With r²SCAN+rVV10, we obtain for Tl (thallium) (Im-3m, #229) an atomic volume of 29.0 Å3/atom. When it is measured, the volume is 29.25 Å³/atom (diffraction). Calculations on BaSrNH (R3m, #160) with r²SCAN+rVV10 yield an atomic volume of 21.4 Å3/atom.